First-principles data

* KZn4(BO3)3 (P2/c, monoclinic), geometry optimized with r2SCAN: LC-ωPBE calculated band gap 10.40 eV
* K3CdB5O10 (P2_1/c, monoclinic): B3LYP (remark: it relaxed far from the starting structure) calculated band gap 5.51 eV
* CsCdInTe3 (C2/c): HSE06 calculated band gap 2.04 eV [observed: band gap 1.78 eV (direct)]
* Zn3P2S8 (P-4n2), on the r2SCAN structure: DD-RSH-CAM with spin-orbit coupling calculated band gap 4.05 eV [observed: band gap 3.12 eV (optical)]
* ZrTe3O8 (Ia-3): PBE+D3 calculated band gap 3.69 eV
* La3LuSe6 (Pnnm, orthorhombic): PBEsol calculated band gap 0.21 eV [observed: band gap 1.26 eV (powder, diffuse reflectance)]
* 1T-ZrSe2 (P-3m1), on the r2SCAN+rVV10 structure: G₀W₀@r2SCAN calculated band gap 1.21 eV [observed: band gap 1.12 eV (single crystal, optical absorption)]
* Cu12Sb4S13 tetrahedrite, geometry optimized with r2SCAN: HISS calculated band gap 0.00 eV
* BaMn2As2 (I4/mmm, tetragonal): vdW-DF2 calculated band gap 0.31 eV [observed: band gap 0.86 eV (single crystal, infrared transmission)]
* Cs2AgVS4 (Fddd, orthorhombic), cell and ions relaxed in r2SCAN+rVV10: DD-RSH-CAM with spin-orbit coupling calculated band gap 3.52 eV
* Ba2B6O9(OH)4 (P2_1, monoclinic): B3LYP calculated band gap 7.26 eV
* hexagonal Na3Sb (P63/mmc), on the r2SCAN+rVV10 structure: TASK calculated band gap 2.25 eV [observed: band gap 1.1 eV (hexagonal, Na3As type, n-type)]
* zinc-blende AlAs (F-43m): vdW-DF-cx calculated band gap 1.44 eV [observed: band gap 2.17 eV (indirect, approximate)]
* ilmenite NaBiO3 (R-3): HSE06 calculated band gap 2.75 eV [observed: optical gap 2.6 eV (at an unstated temperature)]
* monoclinic WO3 (P2_1/c, monoclinic), geometry optimized with r2SCAN: B3LYP calculated band gap 3.29 eV [observed: band gap 2.8 eV (monoclinic)]
* romarchite (SnO): revPBE calculated band gap 1.00 eV [observed: band gap 0.7 eV]
* trigonal SbI3: PBE0 calculated band gap 3.74 eV [observed: band gap 2.2 eV]
* cubic GaMo4S8: AM05 calculated band gap 0.00 eV
* orthorhombic LaFeO3 (Pnma), on the r2SCAN+U structure: G₀W₀@r2SCAN with spin-orbit coupling calculated band gap 2.83 eV
* Cs2Hg6S7 (P4_2nm, tetragonal), cell and ions relaxed in r2SCAN+rVV10: G₀W₀@r2SCAN calculated band gap 1.73 eV [observed: band gap 1.63 eV (tetragonal)]
* inverse spinel MgIn2S4 (Imma, orthorhombic), geometry optimized with r2SCAN: HLE17 calculated band gap 1.46 eV
* SbO2 (Pna21): r2SCAN, corrected for spin-orbit coupling calculated band gap 2.62 eV [observed: band gap 3.26 eV (powder, UV-vis absorption at room temperature)]
* Sr2Si5N8 (Pmn21): optB86b-vdW calculated band gap 3.20 eV [observed: optical gap 4.4 eV (approximate, reflection spectrum)]
* CsBi4Te6 (C2/m, monoclinic), cell and ions relaxed in r2SCAN+rVV10: LAK calculated band gap 0.61 eV [observed: band gap 0.1 eV (approximate value)]
* K3Cr2P3S12 (P2_1/c, monoclinic): vdW-DF2 calculated band gap 1.63 eV
* CoBr2 (P-3m1, trigonal), r2SCAN+U+rVV10 relaxed structure: G₀W₀@HSE06 calculated band gap 4.94 eV [observed: CoBr2 (P-3m1): band gap 3.0 eV (film, 1 layer, scanning tunnelling spectroscopy)]
* Cu3SbSe4 (I-42m): PBE0 calculated band gap 0.89 eV [observed: band gap 0.31 eV]
* BaGa4Se7 (Pc, monoclinic), cell and ions relaxed in r2SCAN+rVV10: DD-RSH-CAM with spin-orbit coupling calculated band gap 3.00 eV [observed: band gap 2.91 eV (80 K)]
* RbBO2 (R-3c): MS2 calculated band gap 4.31 eV
* Ca4Al6WO16 (I-43m): HSEsol calculated band gap 5.53 eV
* ZB InP, cell and ions relaxed in r2SCAN+rVV10: G₀W₀@r2SCAN, plus r2SCAN's shift by spin-orbit coupling calculated band gap 1.42 eV [observed: band gap 1.35 eV (300 K)]
* Ba5Ta4O15 (P-3m1, trigonal), geometry optimized with r2SCAN: HSE06 calculated band gap 4.54 eV [observed: band gap 3.9 eV (layered perovskite type, powder)]